First-principles data

formula; symmetry; system; observed; method; remark; result
Al5GaAs6; P3m1; -; -; B3LYP; -; "computed widest DOS gap near the Fermi level EF 2.337 eV; computed energy separation between the highest filled and lowest empty states 2.337 eV"
LaYO3 (lanthanum yttriate); C2/m; (001) face, 11.4 Å thick; -; LDA; -; ionization energy 5.31 eV
ordered Si0.5Ge0.375Sn0.125; P3m1; neutral Ge-on-Si antisite (Ge_{Si}) (next to 1 Ge and 3 Sn), 32-atom supercell, referenced to the pure elements; -; PET-OMat-S (machine-learned potential); -; defect formation enthalpy ΔHf -0.06 eV
Cd2Al3CrS8; R-3m; neutral N interstitial, 28-atom cell; -; r²SCAN; -; "M_tot per cell 5 μB; maximum local spin moment 2.711 μB"
In3Al5P2As2Sb4; Cm; -; -; PBEsol; -; "average bond length from In to its 4 closest atoms 2.675 Å; average bond length from Al to its 4 closest atoms 2.562 Å"
ordered Mg3Sb1.5As0.5; R-3m; -; -; SCAN; -; directionally averaged hole effective mass (harmonic mean) 0.363 mₑ
In2Al2BP5; Cm; -; -; r²SCAN; -; enthalpy of formation -0.38 eV per atom
WSTe; P-3m1; I at the Te position (I_{Te}), (0001) biaxial strain ε∥ = -2.25% (ordered-cell indexing), 1 of 8 sublattice sites; -; PBE+D3(BJ); -; ΔE_sub 1.07 eV
ordered Sn0.75Si0.25O2; P2/m; -; -; rVV10; doubtful: it includes the strain energy of another functional's geometry; enthalpy of formation -1.98 eV per atom
Pt6CoNiSi8; Cm; -; -; PBE; -; mean atomic volume 14.7 Å3/atom
Sn2VSc(100) surface; Pmn2_1; 4.2 Å thick; -; LDA; doubtful: it includes the strain energy of another functional's geometry; surface energy per unit area 1.21 J m-2
NbTaLiNaO6; R3; -; -; PBEsol; -; "a-axis lattice constant 5.335 Å; unit-cell parameter c 13.76 Å"
tetragonal SrTiO3; I4/mcm; -; volume 11.84 Å³/atom (diffraction); PET-OMat-S (machine-learned potential); -; mean atomic volume 12.2 Å3/atom
B4N2AsP; R3m; (11-20) surface, 4.5 Å film; -; BLYP; -; DOS near EF (about ±0.2 eV) 0.146 states/eV per atom
B2 CuPd(110) surface; -; 14.7 Å thick; -; r²SCAN; -; WF 5.02 eV
NiPdSi2; P2_1/m; As at the Si position (As_{Si}) (6-fold site), site fraction 1/16; -; PBE; -; DOS near EF (about ±0.4 eV) 0.339 states/eV per atom
Nb5CN4; I4/m; -; -; PBEsol; -; DOS near EF (about ±0.4 eV) 0.400 states/eV per atom
Ru2NbTi(110) surface; P4/mmm; 8.6 Å thick; -; PBE; -; computed Eg 0.00 eV
ordered Ga0.5Al0.5Sb(100) surface; P-4m2; 10.9 Å thick; -; PBEsol; -; ionization energy 4.68 eV
In6N5P; P3m1; Sn at the In position (Sn_{In}) (site 2 of 6), site fraction 1/24; -; PBEsol; -; DOS near EF (about ±0.4 eV) 0.088 states/eV per atom
WSnO5; Pmc2_1; -; -; PBE; doubtful; directionally averaged hole effective mass (harmonic mean) 4.000 mₑ
Ta2LuLaO8; C2; -; -; r²SCAN; -; "computed widest DOS gap near the Fermi level EF 4.465 eV; computed energy separation between the highest filled and lowest empty states 4.465 eV"
NiCuAl2; P4/mmm; (110) surface, 4.1 Å film; -; revPBE; -; DOS near EF (about ±0.2 eV) 0.370 states/eV per atom
In3P2Sb; P3m1; Te at the Sb position (Te_{Sb}), biaxial ε∥ = +2% in (0001) ({111} in cubic indices), 1/4 substitution; -; MACE-MPA-0 (machine-learned potential); -; ΔE_sub -0.32 eV